At the r2SCAN meta-GGA level, AlB2N3 [I-4m2, tetragonal] ((110) biaxial strain, ε = +2.25%) shows a computed band gap Eg of 3.47 eV. According to evGW0@r2SCAN, the strontium telluride SrTe [P63/mmc, hexagonal] (+2.4% strain along [11-20], no Poisson relaxation) has a computed band gap Eg of 3.26 eV. Experimentally, unstrained SrTe (Fm-3m) has a smallest direct gap of 3.6 eV (optical spectroscopy). At the HSE06 hybrid DFT level, Cd5STe4 [Imm2] shows a computed band gap Eg of 1.33 eV. According to r2SCAN meta-GGA, ordered ZnS0.4Se0.6 [Imm2, orthorhombic] (ε_[010] = -1.2%, uniaxial) has a computed band gap Eg of 2.13 eV. In the lab, ZnS0.4Se0.6 (alloy, F-43m) shows a band gap of 2.83 eV (film, optical transmittance). At the r2SCAN meta-GGA level, the V-Ni compound VNi [P2/m, monoclinic] (at the lattice parameters of VRh) shows a computed band gap Eg of 0.00 eV. At the vdW-DF-cx level, the zirconium selenide ZrSe3 [P21/m, monoclinic] shows a computed band gap Eg of 0.34 eV. When it is measured, the optical gap is 1.25 eV (ZrSe3 type). According to PBE0, Zr3S4Se2 [Cm, monoclinic] has a computed band gap Eg of 2.11 eV. At the HSE06 hybrid DFT level, Mg2BiAsO6 [Cmcm] shows a computed band gap Eg of 4.85 eV. At the HSE06 hybrid DFT level, HgZn3S4 [Cm] (at 2 GPa) shows a computed band gap Eg of 2.33 eV. At the evGW@r2SCAN level, Ba4RhAsBr2 [P2/m] shows a computed band gap Eg of 1.52 eV. At the HSE06 hybrid DFT level, CdZn4STe4 [Imm2] shows a computed band gap Eg of 1.90 eV. According to SCAN, Rb4Li4TeSe3 [I4mm] has a computed band gap Eg of 2.84 eV.